Computed values

PBE+D3(BJ) predicts that CdI2-type PtSe2 ((0001) in-plane biaxial strain of -4.5%) has a cell parameter a of 3.602 Å, a cell length c of 5.188 Å, a theoretical density of 10.06 g/cm^3, a mean distance to the closest neighbouring atom of 2.496 Å, a min. Se–1NN distance of 2.496 Å and a maximum distance from Se to its first-shell neighbors of 2.496 Å. In the lab, unstrained PtSe2 (P-3m1) shows a density of 9.53 g/cm³. In the lab, unstrained PtSe2 (trigonal, C6, P-3m1) shows a = 3.724, c = 5.062 Å.

PBEsol gives EuCo3Ag2 (P6/mmm) (remark: doubtful) an electronic density of states near the Fermi level (within about 0.2 eV) of 1.977 states/eV per atom and a spin polarization ratio near the Fermi energy of 21.07 %.

GLLB-SC predicts that AsSI (Pnma, No. 62) ((001) in-plane biaxial strain of +1%) has a calculated min. direct gap of 2.561 eV.

PBE predicts that magnesium titanium oxide (MgTiO3) (I4/mcm, No. 140) has a theoretical density of 3.748 g/cm^3, a mean distance to the closest neighbouring atom of 1.999 Å, a cell parameter a of 5.315 Å, a cell length c of 7.538 Å and an average distance from the Mg site to its 12 nearest neighbors of 2.685 Å. In experiments on MgTiO3 (R-3), the density is 3.91 g/cm³ (298 K).

PBEsol predicts that Co2Ag3Cu (P2/m) (at 4.5 GPa) has a maximum distance from Co to its first-shell neighbors of 2.788 Å and a relative volume variation of -2.948 %.

SevenNet-l3i5 (machine-learned potential) gives cesium lead chloride (CsPbCl3) (R3m, No. 160) ((0001) in-plane biaxial strain of +0.5%) a volume per atom of 38 Å³ per atom. In experiments on unstrained CsPbCl3 (Pm-3m), the volume is 35.22 Å³/atom (diffraction).

PBEsol gives ordered Mg0.5Zn0.5O (Pmc21, No. 26) (uniaxial strain ∥ [100]: +3%, transverse dimensions constant) a lowest optical phonon frequency at Γ (imaginary shown as negative) of 101.5 1/cm, a mean clamped-ion dielectric constant of 3.819 and an isotropically averaged refractive index n(λ → ∞) of 1.954.

MACE-MPA-0 (machine-learned potential) predicts that cobalt palladium silicide (Co3PdSi4) (R3, No. 146) has a bulk modulus K of 223 GPa.

PBE predicts that Sn (P63/mmc) has a theoretical density of 5.409 g/cm^3, a mean distance to the closest neighbouring atom of 2.867 Å, a cell parameter a of 4.686 Å, a cell length c of 15.33 Å and an average distance from the Sn site to its 4 nearest neighbors of 2.871 Å. In the lab, Sn (white tin, I41/amd) shows a density of 7.28 g/cm³ (293 K).

AM05 predicts that ordered Cd0.5Zn0.5S (P3m1, No. 156) ((0001) in-plane biaxial strain of +2.4%) has a calculated VBM–CBM gap of 1.4 eV.

PBE+D3(BJ) predicts that ZnCdSeTe (Pmm2, No. 25) (uniaxial strain ∥ [010]: +2%, transverse dimensions constant) has a harmonic average of the effective mass of holes over crystal directions of 0.167 m0.

WC gives a freestanding sheet of Zn2NBr (remark: doubtful) an electron affinity of 3.8 eV.

r2SCAN+rVV10 predicts that rock-salt GeSe has a bulk modulus K of 66 GPa. Measurements on GeSe (Pnma) find a bulk modulus of 37.9 GPa.

PBE0@PBE gives a freestanding sheet of In4Ga2Se5S (isotropic in-plane strain of +1.5%) (remark: doubtful) an electron affinity of 3.8 eV.

Vashishta (force field) predicts that beta-quartz SiO2 has a relative total energy (C2221 phase taken as zero) of -1.94 meV atom⁻¹.

PET-OMat-S (machine-learned potential) predicts that the Nb-Al compound NbAl2 (Fm-3m, No. 225) (remark: without LO-TO splitting) has a highest Γ-point phonon frequency of 278 1/cm.